Calculated properties

crystal, symmetry, case, functional, result, experiment
LiAlS2 (lithium aluminum sulfide), R3m, -, HSE06, E_form -1.31 eV/atom, -
Li2CaNb2O7, I4/mmm, -, WC, mean atomic volume 11.6 Å^3/atom, -
C6 N12 O16, P2_1/c, P = 3 GPa, r2SCAN+D3(BJ)-ATM, calculated minimum vertical band gap 2.831 eV, -
Cu2Sb-type MnAlGe, P4/nmm, -0.75% biaxial strain in the (001) plane, LDA, density of states N(E) averaged over approximately E_F ± 0.2 eV 0.566 states/eV per atom; spin polarization near E_F -17.27 %; maximum spin magnetic moment on a single atom 2.146 μB, "unstrained MnAlGe (P4/nmm): ordered moment 1.4 μB (powder, for Mn, neutron diffraction)"
TiAl3-type VPt3, -, -, LDA, mean atomic volume 14.1 Å^3/atom, volume 14.58 Å³/atom (diffraction)
MgPb3TeS2Se, P1, at 0.5 GPa, SCAN0, calculated minimum vertical band gap 2.408 eV, -
Cs2InBiI6, Fm-3m, -, MACE-MPA-0 (machine-learned potential), mean atomic volume 52.3 Å^3/atom, -
intermetallic TiTaIrNi5, Pmm2, "(010) biaxial strain, ε = -1%", PET-OMat-S (machine-learned potential), energy relative to the unstrained structure 2.778 meV per atom; average in-plane stress (tensile positive) -3.602 GPa, -